First-principles data

When W2V2STe7 (P3m1) (-2% biaxial strain in the (0001) plane) is calculated with rev-vdW-DF2, the mean atomic volume is 23.5 Å³/atom. We ran HSE06+D3 on mercury(I) iodide (I4/mmm) (0.5 GPa) and found that its mean atomic volume is 35.7 Å³/atom. When HgI (I4/mmm) at ambient pressure is measured, the volume is 35.39 Å³/atom (diffraction). When Cu2CoAl3 (P4/mmm) is calculated with PET-OMat-S (machine-learned potential), the mean atomic volume is 12.7 Å³/atom. We ran PBEsol on cuprous cyanide (P6mm) and found that its mean atomic volume is 14.8 Å³/atom. When Sb2STe2 (Cm) is calculated with PET-OMAD-S+D3(BJ) (machine-learned potential), the mean atomic volume is 26.3 Å³/atom. When SnGe4Si7 (P3m1) (+1.5% equibiaxial strain in (0001)) is calculated with GFN1-xTB (tight binding), the mean atomic volume is 23.9 Å³/atom. We ran PET-MAD-S 1.6 (machine-learned potential) on barium orthovanadate (R-3m) (uniaxially strained by -0.5% along [1-100]) and found that its mean atomic volume is 15.8 Å³/atom. Experimentally, unstrained Ba3V2O8 (R-3m) has a volume of 15.70 Å³/atom (diffraction). When AlBN2 (P3m1) (-0.75% equibiaxial strain in (0001)) is calculated with PBEsol, the mean atomic volume is 8.1 Å³/atom.